First-principles data

DFT (LDA) run on Mg3PI3 in Pm finished: mean atomic volume = 32.2 Å³/atom
DFT-PBEsol run on AlYN2 in P3m1, ε_[1-100] = -1.5%, uniaxial finished: total energy per atom referenced to zero strain = 1.336 meV atom⁻¹, uniaxial stress σ (positive in tension) = -1.978 GPa
DFT-HSE06 run on ordered CaPd2Si0.5Ge0.5As in Amm2 finished: theoretical band gap E_g = 0.00 eV
PET-OMAD-S (machine-learned potential) run on Sn2PbCdS3Se in Pm finished: mean atomic volume = 23.9 Å³/atom
DFT-HSE06 run on GaLaSeS in Pm (remark: without LO-TO splitting) finished: top zone-centre optical mode = 232 cm^-1
HSE03 run on HfPdCuGe2 in I-4m2 finished: mean atomic volume = 16.0 Å³/atom
AM05 run on TaMoSi in Ima2 finished: electronic density of states near the Fermi level (within about 0.2 eV) = 0.796 states/eV per atom
DFT (LDA) run on rock salt CaO in Fm-3m (remark: without LO-TO splitting) finished: top zone-centre optical mode = 292 cm^-1; vs measured: highest zone-centre phonon = 295 cm⁻¹ (infrared dielectric response)
DFT-PBEsol run on ordered Cd0.25Zn0.75O in Pmm2 finished: Debye characteristic temperature from elastic data = 330.5 K
LAK run on IrTa2Ti in P42/mmc finished: electronic density of states near the Fermi level (within about 0.2 eV) = 0.698 states/eV per atom
DFT-PBEsol run on AgYSi in P-62m (remark: doubtful) finished: phonon contribution to the basal-plane electrical resistivity at room temperature = 86.64 μΩ cm, phonon-induced electrical resistivity in the c direction at room temperature = 34.62 μΩ cm, electron-phonon mass enhancement parameter λ = 0.135, 300 K electron mean free path = 12.56 nm
CAM-B3LYP run on ordered Mg0.25Cd0.25Zn0.5S in I-42m finished: theoretical band gap E_g = 5.89 eV
DFT-PBEsol run on TaW3CN3 in Pmm2 finished: mean atomic volume = 10.2 Å³/atom
HSE06+BSE run on Na3TeF in Pm-3m, ε_[111] = +2.4%, uniaxial finished: n(589 nm) with excitonic effects = 2.411
DFT (LDA) run on CdSc2O in R3m (remark: doubtful: it includes the strain energy of another functional's geometry) finished: E_form = -1.80 eV per atom
DFT-HSE06 run on VTa2N3 in P-62c finished: lowest Γ-point phonon frequency excluding acoustic modes (imaginary reported as negative) = 156.8 cm^-1
DFT-PBEsol run on Ag3NiCu2Sn2 in Amm2 finished: B_0 = 121 GPa
DFT-HSE06 run on corundum-type V2O3 in R-3c finished: mean atomic volume = 10.1 Å³/atom; vs measured: volume = 9.88 Å³/atom (diffraction)
DFT-r2SCAN run on Ca2PdAu in Fm-3m, +0.5% biaxial strain in the (110) plane finished: mean atomic volume = 22.7 Å³/atom
r2SCAN+SOC run on InCuZr in P63mc finished: mean atomic volume = 19.0 Å³/atom
PET-OMat-S+D3(BJ) (machine-learned potential) run on Ca2SbN3 in C2/c finished: mean atomic volume = 15.9 Å³/atom
r2SCAN+D3(BJ)-ATM run on HfZnS2O in Cc finished: static dielectric constant ε_0 = 29.7
PET-OMat-S (machine-learned potential) run on Sn6As5P in Cm (remark: doubtful: it includes the strain energy of another functional's geometry) finished: E_form = -0.03 eV per atom
DFT-HSE06 run on YTeF in P4/nmm finished: E_form = -2.16 eV per atom
DFT-r2SCAN run on SnAlAgS4 in I-4 finished: theoretical direct band gap = 2.201 eV
AM05 run on SnO2 in Fddd finished: mean atomic volume = 14.4 Å³/atom; vs measured: SnO2 (P42/mnm): volume = 11.91 Å³/atom (diffraction)
DFT-PBEsol run on ordered Cd0.5Zn0.5S0.5Se0.5 in P-6m2 finished: E_form = -0.45 eV per atom
DFT-HSE06 run on zircon VScO4, 6 GPa finished: theoretical direct band gap = 4.212 eV; vs measured: VScO4 (I41/amd) at ambient pressure: optical gap = 3.49 eV (77 K, lowest band of the luminescence excitation spectrum)
DFT-PBEsol run on ScZr3Y4P4 in C2/m finished: E_form = -1.15 eV per atom
DFT-r2SCAN run on NaLiMgTe2 in P3m1 finished: E_form = -1.15 eV per atom
r2SCAN+SOC run on MoTaS3Te in P3m1, (0001) biaxial strain, ε = -1% (remark: doubtful: a missing or small moment may come from starting with too little spin, or none) finished: electronic density of states near the Fermi level (within about 0.2 eV) = 0.644 states/eV per atom, maximum site-projected spin moment = 0.031 μB
DFT-HSE06 run on CdMg5S6 in Cm finished: mean atomic volume = 23.1 Å³/atom